First-principles data

| crystal | space group | case | functional | remark | result | expt. |
|---|---|---|---|---|---|---|
| EuS2 | I4/mcm | - | r2SCAN+rVV10 | the magnetic order is undecided | net magnetization 2.3 μB/atom | - |
| cubic CsAg3TiO4 | P-43m, no. 215 | - | r2SCAN+rVV10 | - | calculated band gap 0.5 eV | - |
| monoclinic NaLu5C2O4 | C2/m, no. 12 | - | r²SCAN | - | mass density 10.08 g/cm^3; decomposition energy (negative if stable) 11 meV/atom; cohesive energy Ec 6.48 eV per atom | - |
| hexagonal sodium phosphide | P6_3/mmc, no. 194 | gap: HSE06, wavelength: 589, thickness: 500 | an independent-particle absorption spectrum (r2SCAN, shifted to HSE06's gap) | - | calculated absorption onset relative to the band gap 0.06 eV; real refractive index (589 nm) 2.89; birefringence (λ = 589 nm) 0.238 | - |
| tetragonal CsAlTe2 | I4/mcm, no. 140 | - | HSE06 | - | calculated minimum direct band gap 2.97 eV | - |
| hexagonal Nb3CN2 | P6_3/mcm, no. 193 | compare: mixture | LDA | - | LDA equilibrium volume 10.41 Å3/atom; energy of formation ΔEf (DFT-LDA) -1.223 eV per atom | - |
| Li2NiF6 | P42/mnm | - | r2SCAN+rVV10 | - | mass density 3.56 g/cm^3; decomposition energy (negative if stable) 9 meV/atom; cohesive energy Ec 3.96 eV per atom | - |
| rhombohedral Ca5CdSn3 | R-3m, no. 166 | - | r²SCAN | - | mass density 4.02 g/cm^3; decomposition energy (negative if stable) 84 meV/atom; cohesive energy Ec 2.99 eV per atom; D(EF) 0.53 per eV per atom | - |
| Cs3CrO4F | I4/mcm | compare: mixture | PBE | - | band-gap energy calculated with the Perdew–Burke–Ernzerhof functional 3.01 eV | - |
| hexagonal AlPO4·6H2O | P6_3mc, no. 186 | - | r2SCAN+rVV10 | - | mass density 1.70 g/cm^3; decomposition energy (negative if stable) 27 meV/atom; cohesive energy Ec 4.17 eV per atom | - |
| Cs2SnO2S | Cmcm | - | PBE | - | mass density 4.78 g/cm^3; decomposition energy (negative if stable) 4 meV/atom; cohesive energy Ec 3.73 eV per atom | - |
| rhombohedral NiAlO3 | R3, no. 146 | - | r2SCAN+rVV10 | - | V/N 9 Å3/atom | - |
| triclinic LiH2PO4·H2O | P1, no. 1 | - | r2SCAN+D4 | - | V/N 9 Å3/atom | - |
| rhombohedral Tl2AgGaF6 | R-3, no. 148 | - | r2SCAN+rVV10 | - | modulus of rigidity (G) 7 GPa; E-modulus 21 GPa | - |
| monoclinic Ag2HfTe3 | C2/m, no. 12 | - | HSE06 | - | calculated band gap 1.1 eV | - |
| cubic BaSrScOsO6 | F-43m, no. 216 | - | r²SCAN | - | mass density 6.99 g/cm^3; cohesive energy Ec 6.08 eV per atom | - |
| orthorhombic Ta4Co3B2 | Cmmm, no. 65 | - | PBE | - | mass density 13.46 g/cm^3; decomposition energy (negative if stable) 113 meV/atom; cohesive energy Ec 7.07 eV per atom; D(EF) 0.67 per eV per atom | - |
| orthorhombic Fe2OCl4 | Amm2, no. 38 | - | r2SCAN+U | - | net magnetization 0.0 μB/atom | - |
| orthorhombic Ti2SiO6 | Fdd2, no. 43 | - | r2SCAN+U | - | formation energy -3.1 eV per atom | - |
| tetragonal ordered Sn0.1Ge0.8Si0.1 | I-4m2, no. 119 | spin-restricted | r²SCAN | - | formation energy 0.0 eV per atom | - |
| monoclinic KEuPO4 | P2_1/m, no. 11 | - | r2SCAN+rVV10 | - | formation energy -2.8 eV per atom | - |
| hexagonal LiFe6P4 | P-6m2, no. 187 | - | r²SCAN | - | V/N 12 Å3/atom | - |
| monoclinic Pb5S2I6 | C2/m, no. 12 | - | HSE06 | - | calculated band gap 2.5 eV | band gap = 1.73 eV (diffuse reflectance) |
| NdPdSn | P-62m | - | PBE | 4f moments left out | net magnetization 0.0 μB/atom | - |